DFT results

| compound | symmetry | system | functional | remark | volume [Å³ per atom] | experiment |
|---|---|---|---|---|---|---|
| YCuNiP2 (yttrium copper nickel phosphide) | I-4m2 | - | HSE06 | - | 14.5 | - |
| orthorhombic tridymite (silica) | C222_1 | +0.5% biaxial strain parallel to (001) | r²SCAN | - | 15.0 | unstrained SiO2 (C2221): volume = 15.08 Å³/atom (diffraction) |
| RbSc2Cl7 (rubidium scandium chloride) | Cmmm | -1.5% biaxial strain parallel to (001) | r²SCAN | - | 25.8 | - |
| Sc2HfAlC (scandium hafnium aluminum carbide) | P4/mmm | - | r2SCAN+SOC | - | 17.9 | - |
| NbZn2Si (niobium zinc silicide) | P4/mmm | - | PBEsol | - | 14.3 | - |
| thorium nitride bromide | P4/nmm | -0.5% biaxial strain parallel to (001) | PBEsol | doubtful: it relaxed to a cell whose proportions differ from the given one's by over 8% | 20.6 | - |
| ordered AlP0.25As0.75 | P-4m2 | +2% biaxial strain parallel to (001) | PBEsol+D3(BJ) | - | 22.1 | - |
| Zr2SSeTe2 | P3m1 | ε_[11-20] = -0.5%, uniaxial | vdW-DF3-opt2 | - | 26.7 | - |